- TiTaNbC3 (space group P3m1): r2SCAN density of states within about 0.4 eV of the Fermi level 0.308 states/eV per atom
- Hf2Ru6C (hafnium ruthenium carbide) (space group Fm-3m, cubic), substitutional B impurity at the C site, 1-in-4 replacement: r²SCAN+SOC substitution energy -0.34 eV
- Mg7PTe8 (space group Fmm2, orthorhombic), closely spaced dopants: HSE06 calculated widest gap near the Fermi level 1.243 eV, calculated gap between filled and empty levels 1.243 eV, interaction energy of the pair (negative for attraction) -0.954 eV
- ScOsGe (scandium osmium germanide) (space group P-62m, hexagonal), (10-10) facet, t_film = 18.0 Å: r2SCAN work function 4.10 eV
- LiSrMgSiN3 (space group C2/m, monoclinic): PET-MAD-S 1.6 (machine-learned potential) elastic Debye temperature 649.6 K
- TaPd3 (space group P63/mmc): r²SCAN+SOC volume 15.2 Å³ per atom [expt.: TaPd3 (I4/mmm): volume 15.01 Å³/atom (diffraction)]
- LiLa2FeO6 (lithium lanthanum iron oxide) (space group R-3, rhombohedral): DD-r²SCANH (remark: not the ground state) calculated widest gap near the Fermi level 2.382 eV, calculated gap between filled and empty levels 2.382 eV, largest spin moment on one atom 2.742 μB
- SrCa2Te3 (space group Immm), (001) surface, 13.6 Å film: HSE12+SOC calculated band gap 2.30 eV